## rock-salt KBr (Fm-3m), at 6 GPa
PBEsol results
remark: without LO-TO splitting
top optical phonon: 179 cm⁻¹
measured: KBr (Fm-3m): highest zone-centre phonon = 115 cm⁻¹ (film, far-infrared transmission)

## Li4I3Br (Pm-3m)
PBEsol results
hole mass (harmonic mean over directions): 0.815 m_e
shear modulus (Hill average): 15.51 GPa
Young's modulus (Hill average): 38.17 GPa
highest zone-centre vibration of the computed cell: 209.7 cm⁻¹
Poisson's ratio (Hill average): 0.231
longitudinal speed of sound in a polycrystal: 3.266 km/s